{"compound": "Cd₂Be₆S₅Te₃", "space_group": "P3m1, #156", "method": "DFT-r2SCAN", "formation energy [eV/atom]": -0.67}
{"compound": "ZrIn2", "space_group": "I41/amd", "method": "DFT-PBEsol", "formation energy [eV/atom]": -0.36, "experiment": "formation enthalpy = -114.6 kJ/mol, or -0.3959 eV/atom (298 K, drop solution calorimetry in liquid aluminium)"}
{"compound": "HfPtSe₄", "space_group": "P1, #1", "method": "PET-OMAD-S (machine-learned potential)", "remark": "doubtful: it includes the strain energy of another functional's geometry", "formation energy [eV/atom]": -0.79}
{"compound": "SiGe₁₀C₃", "space_group": "Imm2, #44", "method": "BEEF-vdW", "remark": "doubtful: it includes the strain energy of another functional's geometry", "formation energy [eV/atom]": 0.62}
{"compound": "Pb₆SnS₃Se₄", "space_group": "Cm, #8", "method": "DFT-PBEsol", "formation energy [eV/atom]": -0.53}
{"compound": "ZrTi5C4", "space_group": "P3m1", "method": "rev-vdW-DF2", "remark": "doubtful: it includes the strain energy of another functional's geometry", "formation energy [eV/atom]": -0.77}
{"compound": "Gd₂Ni₈PbGe", "space_group": "Immm, #71", "method": "DFT-PBEsol", "formation energy [eV/atom]": -0.37}
{"compound": "Sc₄InGaN₂", "space_group": "P-6m2, #187", "method": "DFT-PBEsol", "formation energy [eV/atom]": -1.30}
{"compound": "ZrAgGe", "space_group": "P4/nmm, #129", "method": "vdW-DF2", "remark": "doubtful: it includes the strain energy of another functional's geometry", "formation energy [eV/atom]": -0.18}
{"compound": "InAl₄P₂As₃", "space_group": "I-4m2, #119", "method": "r2SCAN+SOC", "formation energy [eV/atom]": -0.61}
{"compound": "CoPd3Au2Sn8", "space_group": "Pm", "method": "r2SCAN+rVV10", "remark": "doubtful: it includes the strain energy of another functional's geometry", "formation energy [eV/atom]": -0.28}
{"compound": "MnPd₄In₅", "space_group": "P4/mmm, #123", "method": "DFT-PBEsol", "formation energy [eV/atom]": -0.37}
{"compound": "BiMn₂F₉", "space_group": "P-3m1, #164", "method": "DFT-PBEsol", "formation energy [eV/atom]": -2.39}
{"compound": "SrPtCu₄", "space_group": "P-6m2, #187", "method": "GAM", "formation energy [eV/atom]": -0.06}
{"compound": "TaVTi₂Se₈", "space_group": "P-1, #2", "method": "r2SCAN+rVV10", "formation energy [eV/atom]": -1.11}
{"compound": "Sb₄Se₃Te₃", "space_group": "R-3m, #166", "method": "r2SCAN+rVV10", "remark": "doubtful: it includes the strain energy of another functional's geometry", "formation energy [eV/atom]": -0.20}
{"compound": "CrV₂MoO₆", "space_group": "R3, #146", "method": "DFT-PBEsol", "formation energy [eV/atom]": -2.11}
{"compound": "ScIrCoGe", "space_group": "F-43m", "method": "DFT-r2SCAN", "formation energy [eV/atom]": -0.61}
{"compound": "Au₃AgBi₂In₂", "space_group": "Cm, #8", "method": "DFT-r2SCAN", "remark": "doubtful: it includes the strain energy of another functional's geometry", "formation energy [eV/atom]": -0.01}
{"compound": "CaZn", "space_group": "Pnma, #62", "method": "DFT (LDA)", "formation energy [eV/atom]": -0.24}
{"compound": "Lu₂Ge₂O₅", "space_group": "P-3m1, #164", "method": "DFT (LDA)", "formation energy [eV/atom]": -2.39}
{"compound": "Sb₂Al₂NAs₃", "space_group": "P-4m2, #115", "method": "DFT-PBEsol", "formation energy [eV/atom]": 0.12}
{"compound": "FeAu₂Ag₆", "space_group": "C2/m, #12", "method": "DFT-r2SCAN", "formation energy [eV/atom]": 0.05}
{"compound": "Au₄AgCuAl₂", "space_group": "R-3m, #166", "method": "AM05", "remark": "doubtful: it includes the strain energy of another functional's geometry", "formation energy [eV/atom]": -0.27}